Computed values

According to DFT (r2SCAN), GaCaH5 in P2_1, No. 4 (+2% biaxial strain parallel to (001)) has a min. optical phonon freq. at Γ (imag. as negative) of 59.16 cm^-1.
In the lab, Ta2O5 (C2/c) shows a = 12.785, b = 4.854, c = 5.528 Å (X-ray powder diffraction, on the paper's own axes). In the lab, Ta2O5 (phase not stated) at ambient pressure shows a density of 8.2 g/cm³ (printed as specific gravity). At the DFT (r2SCAN) level, B-tantalum(V) oxide (at a pressure of 6 GPa) shows a cell parameter a of 12.70 Å, a unit-cell parameter b of 4.799 Å, a cell length c of 5.462 Å, a crystallographic density Dx of 9.140 g/cm³, an average nearest-neighbor distance of 1.885 Å and a distance from tantalum to the closest atom in its first coordination shell of 1.834 Å.